First-principles data

tetradymite-type Bi2Se2Te | HISS+SOC | calculated smallest direct gap 0.234 eV; vs experiment: Bi2Se2Te (alloy, R-3m): band gap = 0.25 eV (ARPES at 10-80 K)
Co4Ag3 (space group I4/mmm) | PBEsol | net moment 0.93 μB/atom